Calculated properties

[GGA-PBEsol] SSeSn, freestanding sheet, +2.4% uniaxial strain along a shortest lattice vector, other dimensions held: mean electron effective mass = 0.34 m_e
[GGA-PBE] Ba2BiTaO6 in P4/mmm: lattice constant a = 4.326 Å, lattice constant c = 8.714 Å, density = 7.746 g/cm³, mean distance to the nearest neighbour = 2.271 Å
[AM05] O₆Pb₂TiZr in P4/mmm, started as P4/mmm: hole mass (harmonic mean over directions) = 0.440 m_e
[SevenNet-0 (machine-learned potential)] Si₄Sn in R3m, +2.4% biaxial strain in the (0001) plane, other dimensions held: energy relative to the unstrained cell = 12.18 meV/atom, mean in-plane stress, positive in tension = 3.408 GPa
[HSEsol] NaLiS2 in P3m1: computed smallest direct gap = 2.227 eV
[GGA-PBEsol] Cd₂SeTe in P3m1, +3% biaxial strain in the (0001) plane: volume = 31.9 Å³/atom
[LDA] N₅Nb₄Zr in R3̄m: density of states within about 0.2 eV of the Fermi level = 0.432 states/eV per atom
[GGA-PBEsol] Ir in Fd3̄m: volume = 15.2 Å³/atom; vs lab value: Ir (Fm-3m): volume = 14.15 Å³/atom (diffraction)